Computed values

- Al₂Zn in P3̄m1: DFT-PBE density of electronic states g(E) within roughly 0.2 eV on either side of the Fermi level 0.339 states/eV per atom, average band velocity magnitude at EF 13.23 10⁵ m/s
- Ga₃PSb₂ in P3m1, neutral point defect Ga_Sb (site 2 of 2), cell size N_atoms = 24: r2SCAN+rVV10 (remark: doubtful) density of electronic states g(E) within roughly 0.4 eV on either side of the Fermi level 0.169 states/eV per atom
- CdMg₅Se₇Zn in Imm2: MS2 (remark: doubtful) reciprocal of the direction-averaged inverse hole effective mass 0.977 m_e
- CNTi₂ in R3̄m, (101̄0) surface plane, film 3.5 angstroms in thickness: PW91 density of electronic states g(E) within roughly 0.2 eV on either side of the Fermi level 0.363 states/eV per atom
- HfO₈Ti₃ in Pm: SevenNet-0 (machine-learned potential) enthalpy of formation -3.2 eV/atom
- Ti2SiGe in Cmmm, (010) surface, 4.3 Å film: DFT-PBEsol nearest-neighbor distance averaged over all atoms 2.610 Å, film thickness (nucleus to nucleus) 2.191 Å, minimum interatomic distance 2.582 Å
- β-tin nitride, (0001) surface plane, film 3.4 angstroms in thickness: DFT-PBEsol ionization potential 6.1 eV [expt.: Sn3N4 (Fd-3m): ionisation energy = 5.9 eV (film)]
- Sr2GaSbO6 in I4/m: PBE0 calculated energy gap 4.0 eV [expt.: band gap = 3.83 eV (B-site ordered tetragonal double perovskite, powder, 300 K, diffuse reflectance)]
- Cu₃Ni in Pm3̄m: MACE-MPA-0 (machine-learned potential) incompressibility 139 GPa
- Cd₃HgSe₈Zn₄ in R3m: MACE-MPA-0 (machine-learned potential) enthalpy of formation -0.6 eV/atom
- CoCuGaAs in Pmn21: RPBE density of electronic states g(E) within roughly 0.2 eV on either side of the Fermi level 0.405 states/eV per atom
- chalcopyrite silver aluminum sulfide in I4̄2d, (110) surface plane, film 4.0 angstroms in thickness: PBEsol+D3(BJ) (remark: doubtful: it includes the strain energy of another functional's geometry) surface formation energy 0.7 J/m²
- TeSe in P2: vdW-DF2 V/N 35 Å3/atom
- stannite Cu2CdGeSe4 in I-42m: DFT-r2SCAN lattice parameter along the a axis 5.777 Å, cell parameter along the c axis 11.09 Å [expt.: a = 5.748, c = 11.053 Å (tetragonal stannite, diffraction)]
- Li₂PtSb in F4̄3m, (110) surface plane, film 9.0 angstroms in thickness: MACE-MPA-0 (machine-learned potential) surface formation energy 0.6 J/m²
- yttrium indium oxide (YInO₃) in R32, neutral point defect V_O (site 2 of 2), cell size N_atoms = 30: DFT-r2SCAN calculated largest gap near EF 1.670 eV, calculated HOMO-LUMO gap 1.670 eV [expt.: undoped YInO3 (P63cm): band gap = 3.8 eV (powder, diffuse reflectance edge)]
- h-magnesium oxide, (112̄0) surface plane, film 5.2 angstroms in thickness: PBE+D4 surface formation energy 1.3 J/m² [expt.: MgO (Fm-3m): mean surface energy = 1 J/m² (298 K, in vacuum)]
- CMoTi in P3m1, neutral point defect Moᵢ, relative to the pure elements, supercell of 27 atoms: DFT-PBE defect formation enthalpy ΔHf 5.7 eV
- silver bifluoride (AgHF₂) in R3̄m, point defect Pb_Ag, 1 out of 8: DFT-PBEsol substitutional energy -1.1 eV
- O₈Ti₃Zr in Cm, neutral point defect V_Ti (site 2 of 3), relative to the pure elements, supercell of 36 atoms: SevenNet-0 (machine-learned potential) defect formation enthalpy ΔHf 13.0 eV
- Ni2B in I4/mcm, (101) surface, 4.9 Å film: DFT (LDA) (remark: doubtful) density of electronic states g(E) within roughly 0.2 eV on either side of the Fermi level 0.562 states/eV per atom
- CdMgO₆Zn₄ in Cm, (010) surface plane, film 5.0 angstroms in thickness: MACE-MPA-0 (machine-learned potential) surface formation energy 0.9 J/m²
- Pb2Sn2SeS5, sheet: SCAN (remark: doubtful: so small a gap may close between the k-points) calculated energy gap 0.1 eV
- In2GaP2As in Imm2, (010) surface, 6.1 Å film: DFT-r2SCAN ionization potential 5.1 eV